How well do first-principles methods describe (Cl3)(AsF6) (P21/c)?

Volume
- measured: 17.96 Å³/atom (130 K, diffraction)
- calculated, r2SCAN+rVV10: 17.02 Å³/atom